First-principles data

DFT (PBEsol) run on galena (PbS) (space group Fm-3m), started as Pmmn finished: crystal density = 7.727 g/cm3, average nearest-neighbor distance = 2.951 Å, unit-cell parameter a = 5.903 Å, shortest Pb–X distance (X any atom) = 2.951 Å; vs measured: density 7.596 g/cm³ (300 K), a = 5.94 Å (295 K, synchrotron X-ray powder diffraction)
DFT (PBE) run on tetragonal Hf2TiSiO8 (space group I-4m2) finished: crystal density = 6.661 g/cm3, average nearest-neighbor distance = 1.792 Å, unit-cell parameter a = 6.714 Å, lattice constant c = 6.203 Å, mean distance d_avg of the 4 nearest atoms from the Ti site = 1.800 Å
DFT-LDA run on PbTiO3 (space group I4/mcm) finished: crystal density = 8.560 g/cm3, average nearest-neighbor distance = 2.087 Å, unit-cell parameter a = 5.489 Å, lattice constant c = 7.804 Å, mean distance d_avg of the 12 nearest atoms from the Pb site = 2.751 Å; vs measured: PbTiO3 (macedonite, tetragonal perovskite, P4mm): density 7.82 g/cm³
DFT (PBE) run on cubic Ga4PN3 (space group P-43m) finished: crystal density = 5.289 g/cm3, average nearest-neighbor distance = 2.056 Å, unit-cell parameter a = 4.798 Å, mean distance d_avg of the 4 nearest atoms from the P site = 2.236 Å
DFT (PBE) run on trigonal La2Au2GeIn (space group P3m1) finished: crystal density = 9.322 g/cm3, average nearest-neighbor distance = 2.895 Å, unit-cell parameter a = 4.689 Å, lattice constant c = 8.037 Å, mean distance d_avg of the 3 nearest atoms from the In site = 2.751 Å
rev-vdW-DF2 run on tetragonal CdSnS2 (space group P4/nmm) finished: crystal density = 5.073 g/cm3, average nearest-neighbor distance = 2.649 Å, unit-cell parameter a = 4.970 Å, lattice constant c = 7.824 Å, mean distance d_avg of the 4 nearest atoms from the S site = 2.693 Å
DFT (PBE) run on cubic RbO4Cl (space group F-43m), biaxially strained by -1.2% in the (001) plane finished: crystal density = 2.594 g/cm3, average nearest-neighbor distance = 1.767 Å, shortest Cl nearest-neighbour distance = 1.471 Å, maximum distance from Cl to its first-shell neighbors = 1.471 Å, lattice strain perpendicular to the (001) planes = 1.049 %; vs measured: unstrained RbO4Cl (orthorhombic, Pnma): density 3.014 g/cm³ (single crystal)
DFT (PBE) run on cubic sodium tungstate (space group Fd-3m), biaxially strained by +0.8% in the (001) plane finished: crystal density = 4.881 g/cm3, average nearest-neighbor distance = 1.981 Å, shortest Na nearest-neighbour distance = 2.417 Å, maximum distance from Na to its first-shell neighbors = 2.456 Å, lattice strain perpendicular to the (001) planes = -0.541 %
r2SCAN meta-GGA run on hexagonal Pt2Ga (space group P-62m) finished: crystal density = 17.06 g/cm3, average nearest-neighbor distance = 2.629 Å, unit-cell parameter a = 7.341 Å, lattice constant c = 2.878 Å, mean radius of the first coordination shell around the platinum site = 2.801 Å
DFT (PBE) run on α-manganese telluride (space group P6_3/mmc), biaxially strained by -2% in the (0001) plane finished: crystal density = 6.508 g/cm3, lattice strain perpendicular to the (0001) planes = 1.745 %; vs measured: unstrained MnTe (hexagonal, P63/mmc): density 6 g/cm³ (298 K)
DFT (PBEsol) run on cubic AlWCo4 (space group F-43m) finished: crystal density = 10.80 g/cm3, average nearest-neighbor distance = 2.422 Å, unit-cell parameter a = 6.499 Å, mean distance d_avg of the 16 nearest atoms from the Al site = 2.724 Å
DFT (PBEsol) run on tetragonal CSi3 (space group P-4m2) finished: crystal density = 2.743 g/cm3, average nearest-neighbor distance = 2.051 Å, unit-cell parameter a = 3.411 Å, lattice constant c = 5.011 Å, mean distance d_avg of the 4 nearest atoms from the C site = 1.977 Å
DFT (PBEsol) run on tetragonal PdMg (space group P4/mmm) finished: crystal density = 7.009 g/cm3, average nearest-neighbor distance = 2.728 Å, unit-cell parameter a = 3.024 Å, lattice constant c = 3.386 Å, shortest Pd–X distance (X any atom) = 2.728 Å; vs measured: a = 3.03 Å (CuAu I type (L1_0), primitive tetragonal cell)
PBE+D3(BJ) run on monoclinic ordered Sn0.75Ge0.25S2 (space group P2/m) finished: crystal density = 4.358 g/cm3, average nearest-neighbor distance = 2.513 Å, unit-cell parameter a = 8.495 Å, lattice constant b = 3.606 Å, lattice constant c = 8.547 Å, lattice parameter β (conventional cell) = 94.26 deg
DFT (PBE) run on tetragonal Cu2CdTiTe4 (space group I-42m) finished: crystal density = 5.583 g/cm3, average nearest-neighbor distance = 2.649 Å, unit-cell parameter a = 6.211 Å, lattice constant c = 12.30 Å, mean distance d_avg of the 4 nearest atoms from the Ti site = 2.650 Å
DFT (PBEsol) run on Ir2Ni6GeSi3 (space group Pm) finished: crystal density = 10.61 g/cm3, average nearest-neighbor distance = 2.326 Å, unit-cell parameter a = 5.168 Å, lattice constant b = 3.729 Å, lattice constant c = 7.254 Å, lattice parameter β (conventional cell) = 90.36 deg
DFT (PBEsol) run on monoclinic ScInSi2O7 (space group C2/m) finished: crystal density = 4.190 g/cm3, average nearest-neighbor distance = 1.726 Å, unit-cell parameter a = 10.25 Å, lattice constant b = 8.579 Å, lattice constant c = 6.574 Å, lattice parameter β (conventional cell) = 115.9 deg
DFT (PBEsol) run on trigonal MnCr2Co (space group P3m1) finished: crystal density = 8.461 g/cm3, average nearest-neighbor distance = 2.426 Å, unit-cell parameter a = 2.454 Å, lattice constant c = 8.201 Å, mean distance d_avg of the 12 nearest atoms from the Cr site = 2.499 Å
DFT (PBE) run on monoclinic ZrSc5N6 (space group C2/m) finished: crystal density = 4.768 g/cm3, average nearest-neighbor distance = 2.255 Å, unit-cell parameter a = 5.546 Å, lattice constant b = 9.606 Å, lattice constant c = 5.546 Å, lattice parameter β (conventional cell) = 109.4 deg
DFT (PBEsol) run on rhombohedral Cd3Al2O6 (space group R3m) finished: crystal density = 5.926 g/cm3, average nearest-neighbor distance = 2.018 Å, unit-cell parameter a = 3.218 Å, lattice constant c = 45.66 Å, mean radius of the first coordination shell around the aluminum site = 1.971 Å
DFT (PBEsol) run on hexagonal GaY5N6 (space group P-6m2) finished: crystal density = 5.184 g/cm3, average nearest-neighbor distance = 2.249 Å, unit-cell parameter a = 3.939 Å, lattice constant c = 14.27 Å, mean distance d_avg of the 4 nearest atoms from the Y site = 2.293 Å
DFT (PBEsol) run on orthorhombic cadmium gallium selenide (space group Aem2) finished: crystal density = 5.341 g/cm3, average nearest-neighbor distance = 2.433 Å, unit-cell parameter a = 8.095 Å, lattice constant b = 7.948 Å, lattice constant c = 10.97 Å; vs measured: CdGa2Se4 (defect chalcopyrite, I-4): density 5.32 g/cm³
rVV10 run on monoclinic SnCdSeTe (space group Pm) finished: crystal density = 6.147 g/cm3, average nearest-neighbor distance = 2.903 Å, unit-cell parameter a = 4.460 Å, lattice constant b = 4.401 Å, lattice constant c = 12.05 Å, lattice parameter β (conventional cell) = 90.11 deg
DFT (PBEsol) run on YSc2InN4 (space group I-4m2) finished: crystal density = 5.866 g/cm3, average nearest-neighbor distance = 2.241 Å, unit-cell parameter a = 4.629 Å, lattice constant c = 9.241 Å, mean distance d_avg of the 6 nearest atoms from the In site = 2.351 Å
DFT (PBEsol) run on orthorhombic GeTi2O6 (space group C222) finished: crystal density = 2.573 g/cm3, average nearest-neighbor distance = 1.779 Å, unit-cell parameter a = 5.667 Å, lattice constant b = 9.728 Å, lattice constant c = 6.190 Å, mean distance d_avg of the 4 nearest atoms from the Ti site = 1.806 Å
r2SCAN meta-GGA run on orthorhombic ordered Ga0.5Al0.5Sb0.25P0.25As0.5 (space group Ama2) finished: crystal density = 4.356 g/cm3, average nearest-neighbor distance = 2.450 Å, unit-cell parameter a = 8.119 Å, lattice constant b = 8.126 Å, lattice constant c = 11.46 Å
DFT (PBE) run on Au8In3Bi (space group P-6m2) finished: crystal density = 14.30 g/cm3, average nearest-neighbor distance = 2.851 Å, unit-cell parameter a = 4.936 Å, lattice constant c = 11.72 Å, mean radius of the first coordination shell around the gold site = 3.118 Å
DFT (PBE) run on rhombohedral NiPd (space group R-3m) finished: crystal density = 10.24 g/cm3, average nearest-neighbor distance = 2.630 Å, unit-cell parameter a = 2.701 Å, lattice constant c = 12.71 Å, shortest Pd–X distance (X any atom) = 2.630 Å
DFT (PBE) run on cubic potassium niobate, biaxially strained by +1% in the (001) plane finished: crystal density = 4.508 g/cm3, average nearest-neighbor distance = 2.186 Å, shortest O nearest-neighbour distance = 2.005 Å, maximum distance from O to its first-shell neighbors = 2.033 Å, lattice strain perpendicular to the (001) planes = -0.378 %; vs measured: unstrained KNbO3 (cubic perovskite, Pm-3m): density 4.634 g/cm³ (calculated from crystal structure)
DFT (PBEsol) run on CsCl-type LiAg (space group Pm-3m), +2% axial strain in the [110] direction finished: crystal density = 6.300 g/cm3, average nearest-neighbor distance = 2.686 Å, shortest Ag nearest-neighbour distance = 2.686 Å, maximum distance from Ag to its first-shell neighbors = 2.713 Å, average Poisson strain = -0.646 %; vs measured: unstrained LiAg (CsCl type, Pm-3m): density 5.99 g/cm³
DFT (PBE) run on tetragonal ordered Cd0.5Zn0.5O (space group P-4m2) finished: crystal density = 6.047 g/cm3, average nearest-neighbor distance = 2.063 Å, unit-cell parameter a = 3.412 Å, lattice constant c = 4.948 Å, mean distance d_avg of the 4 nearest atoms from the Cd site = 2.209 Å
DFT (PBE) run on orthorhombic CsInSeTe (space group Pmm2) finished: crystal density = 4.237 g/cm3, average nearest-neighbor distance = 2.917 Å, unit-cell parameter a = 4.367 Å, lattice constant b = 4.625 Å, lattice constant c = 8.814 Å, mean distance d_avg of the 4 nearest atoms from the In site = 2.757 Å